Calculated properties

According to PBE, alpha-MoGe2 has a volume of 16.0 Å³/atom. In the lab, it shows a volume of 15.65 Å³/atom (diffraction).
According to PBE, a V_{O}^{0} center (next to 3 Nb) in B-Nb2O5 (C2/c, no. 15) (28-atom cell, O-rich) has a defect formation energy of 5.66 eV.
At the HSEsol level, orthorhombic CaF2 shows a theoretical band gap of 9.89 eV. In the lab, CaF2 (fluorite, Fm-3m) shows a band gap of 12.0 eV.
At the PBE level, a Sn_{Ti} center in TiVO3 (R3c, no. 161) (1 in 8) shows a lattice constant a of 5.061 Å, a lattice constant c of 14.22 Å, a mean distance from the doped site to its 6 nearest neighbours of 2.100 Å and a change in volume per atom of 1.878 %.
At the PBEsol level, a v_{V}^{0} center in layered perovskite Sr2VO4 (35-atom cell, from the pure elements) shows a defect formation energy of 5.06 eV.
According to r²SCAN+D3(BJ), a 2D slab of ordered InSe0.5S0.5 (P6_3mc, no. 186) (1 layer) (remark: doubtful) has an ionization energy of 6.40 eV.
According to PBEsol, C-type Lu2Si2O7(110) surface (15.9 Å film) has a theoretical band gap of 4.09 eV. In the lab, bulk Lu2Si2O7 (C2/m) shows an optical gap of 7.15 eV (10 K, exciton peak in synchrotron VUV luminescence excitation).
At the PBEsol level, a Li_{Zn} center in beta-brass (CuZn) (Pm-3m, no. 221) (6.25% Li) shows a density of states within about 0.4 eV of the Fermi level of 0.259 states/eV per atom.
At the MEAM (force field) level, CoCu (P2/m, no. 10) shows a bulk modulus of 178 GPa.
According to r2SCAN, ordered Sc0.75In0.25N (Pm-3m, no. 221) has a shear modulus (Hill average) of 144.1 GPa, a Young's modulus (Hill average) of 350.3 GPa, an energy of mixing from InN and ScN in the Fm-3m structure of 45.46 meV/atom, a Poisson's ratio (Hill average) of 0.215, a longitudinal speed of sound in a polycrystal of 8.596 km/s and a transverse speed of sound in a polycrystal of 5.177 km/s.
At the PBEsol level, InBP2 (R3m, no. 160) shows a density of states within about 0.2 eV of the Fermi level of 0.110 states/eV per atom.
According to PBE, B20 CoGe(001) surface (P2_13, no. 198) (9.3 Å film) has a largest spin moment on one atom of 0.498 μB.
According to r2SCAN, a Bi_{S} center (site 1 of 5) in ordered NbWS2.5Se1.5 (P3m1, no. 156) (1 in 15) (remark: doubtful: it includes the strain energy of another functional's geometry) has a substitution energy of 2.17 eV.
According to optB88-vdW, the (010) surface of HfTiVN3 (Imm2) (8.7 Å film) has a work function of 2.99 eV.
According to r2SCAN, a Mo_{Hf} center (next to 6 N) in Hf2NbCN2 (P3m1, no. 156) (1 in 8) has a lattice constant a of 3.194 Å, a lattice constant c of 7.770 Å, a mean distance from the doped site to its 6 nearest neighbours of 2.295 Å and a change in volume per atom of -0.745 %.
According to PBE, CuZnCdScS4 (I-4, no. 82) (remark: doubtful) has a hole mass (harmonic mean over directions) of 2.523 m_e.
According to PET-OMat-S (machine-learned potential), Sc2AlN3 (C2/c, no. 15) has a shear modulus (Hill average) of 148.4 GPa, a Young's modulus (Hill average) of 359.7 GPa, a Poisson's ratio (Hill average) of 0.212, a longitudinal speed of sound in a polycrystal of 9.899 km/s, a transverse speed of sound in a polycrystal of 5.985 km/s and an elastic Debye temperature of 896.2 K.
According to r2SCAN, BaCd2CTe (P3m1, no. 156) (remark: doubtful: the gap is so narrow that the bands may be inverted) has a mean electron mass of 0.06 m_e.
At the PBE level, ordered Zr0.5Ti0.5Sn0.5Si0.5O4 (I-4m2, no. 119) (remark: doubtful) shows a mean electron mass of 2.79 m_e.
According to SCAN, Ru2NiPt3Al6 (Cm, no. 8) (remark: doubtful: it includes the strain energy of another functional's geometry) has an energy of formation of -1.10 eV/atom.
According to PW91, the (110) surface of NbP (I41md) (7.1 Å film) (remark: doubtful: it includes the strain energy of another functional's geometry) has a surface energy of 2.16 J/m2.
At the r2SCAN level, Sn substituting for In (site 2 of 6) in In6PAs3Sb2 (Cm) (1 in 12) (remark: doubtful) shows a density of states within about 0.4 eV of the Fermi level of 0.384 states/eV per atom.
At the r²SCAN+rVV10 level, a sheet of PbSnS2 (Amm2) (1 layer) shows a mean distance to the nearest neighbour of 2.598 Å, a height between the outermost atoms of 2.906 Å and a lattice constant a of 4.132 Å.
According to PBEsol, the (001) surface of NiCu2 (I4/mmm) (21.1 Å film) has a mean distance to the nearest neighbour of 2.473 Å, a distance between the film's outermost nuclei of 19.32 Å and a shortest distance between two atoms of 2.451 Å.